Simulation summary

Sr2YS3(10-10) slab [P-3m1, No. 164], thickness t = 10.5 Å
functional: r²SCAN+D3(BJ)
electronic density of states near the Fermi level (within about 0.2 eV): 0.394 states/eV per atom

MoBr3 [Pmmn, No. 59]
functional: LDA
maximum site-projected spin moment: 0.000 μ_B

PbCdSn2Te4 [P2/m, No. 10], Sb_Pb defect, substituted fraction x = 1/4
functional: LAK
remark: doubtful: it includes the strain energy of another functional's geometry
substitution energy E_sub: 1.21 eV

Hf3In5 [Cmmm]
functional: PBEsol
electronic density of states near the Fermi level (within about 0.4 eV): 0.527 states/eV per atom
polycrystalline shear modulus in the Voigt-Reuss-Hill approximation: 50.27 GPa
E_Hill: 128.5 GPa
max. Γ phonon freq. (computed cell): 168.5 cm⁻¹
Hill-averaged Poisson ratio: 0.278
longitudinal wave velocity of the polycrystalline aggregate: 3.879 km s⁻¹

NbVP [P31m, No. 157], Va_Nb^× defect, 27-atom simulation cell
functional: HSE03
electronic density of states near the Fermi level (within about 0.4 eV): 0.613 states/eV per atom

NiAs-type IrSn [P63/mmc], (110) surface, 10.4 Å film
functional: HSE06
calculated energy band gap: 0.00 eV

Ni5InTe [P4/mmm], neutral H interstitial, 28-atom cell, from the pure elements
functional: r²SCAN+SOC
remark: doubtful: it includes the strain energy of another functional's geometry
energy of formation: 0.09 eV

NaCN4H3O [Pmma, No. 51], 2D slab, 2-layer
functional: r²SCAN+D3(BJ)
ionization potential: 6.93 eV

PdCo2Ge2(100) slab [P4/mbm, No. 127], thickness t = 10.2 Å
functional: PBEsol
magnetic moment per atom: 0.12 Bohr magnetons per atom

ZrCrB(001) slab [P4/nmm, No. 129], thickness t = 6.7 Å
functional: rev-vdW-DF2
WF: 3.88 eV

AcHgO6I [P312, No. 149], Cu_i^× defect, 27-atom cell, μi = μi(pure element)
functional: r2SCAN
energy of formation: 2.47 eV

ScAuGa [P63/mmc, No. 194], v_Ga^× defect, 36-atom simulation cell
functional: HSE06
electronic density of states near the Fermi level (within about 0.4 eV): 0.356 states/eV per atom

Nb4Ru8Li3In [Pm-3m, No. 221]
functional: optPBE-vdW
cell volume per atom: 14.9 Å3/atom

In2Al3P5 [I-4m2], neutral In-on-Al antisite (site 2 of 2), 30-atom cell
functional: rev-vdW-DF2
calculated maximum bandgap in the neighbourhood of the Fermi energy: 1.475 eV
calculated occupied-unoccupied gap: 1.475 eV

Sc4FeZn3(110) slab [P4/mmm, No. 123], thickness t = 6.8 Å
functional: MACE-MPA-0 (machine-learned potential)
surface energy σ: 1.30 J m-2

AgAlS2 [P3m1, No. 156]
functional: PET-OMAD-S (machine-learned potential)
cell volume per atom: 17.9 Å3/atom
experiment: volume 18.14 Å³/atom (diffraction)